Computed values

AgCs3K2Sb2 (R-3m) was studied in DFT-HSE06 (remark: without LO-TO splitting), where its highest Γ-point phonon frequency equals 174 cm-1. Mg2Pd3Sc (P4/mmm) was studied in DFT-r2SCAN, where its E_f equals -0.80 eV per atom. Within DFT-r2SCAN, Co2PdSn4 (R-3m) (remark: without LO-TO splitting) is found to have a highest Γ-point phonon frequency of 213 cm-1. Within DFT-r2SCAN, YZrF6 (Fm-3m) (+1% uniaxial strain along [110]) is found to have a mass density of 3.107 g/cm^3, a mean nearest-neighbour (NN) spacing of 2.109 angstrom, a shortest Zr nearest-neighbour distance of 2.097 angstrom, a longest Zr–neighbour distance in the first coordination sphere of 2.098 angstrom and an average transverse strain of -0.533 %. Within DFT-PBEsol, Al2Cu2O3S (Cm) is found to have a bulk modulus B0 of 142 GPa. Within DFT-r2SCAN, Be4OTe3 (Amm2) (remark: doubtful: the cell and its end members may not have kept one structure) is found to have an E_mix (ref. BeO and BeTe, both P42/mnm) of 426.3 meV/atom. Within DFT-HSE06, S3Sr (Aea2) is found to have a calculated lowest direct bandgap of 2.127 eV. TiTa4 (R-3m) was studied in PET-OMAD-S (machine-learned potential), where its cell volume per atom equals 17.4 Å3/atom. Within DFT-r2SCAN, wolframite InNbO4 (remark: without LO-TO splitting) is found to have a highest Γ-point phonon frequency of 807 cm-1. In experiments on InNbO4 (P2/c), the highest zone-centre phonon is 817 cm⁻¹ (powder, Raman spectroscopy). Within DFT-HSE06, GeSi3V2W2 (Pm) (remark: doubtful: it includes the strain energy of another functional's geometry) is found to have an E_f of -0.11 eV per atom. CsO (Immm) was studied in DFT (LDA), where its harmonic average of the effective mass of holes over crystal directions equals 1.330 m0. LiTaSe2 (P-6m2) was studied in DFT-r2SCAN, where its calculated Eg equals 0.70 eV.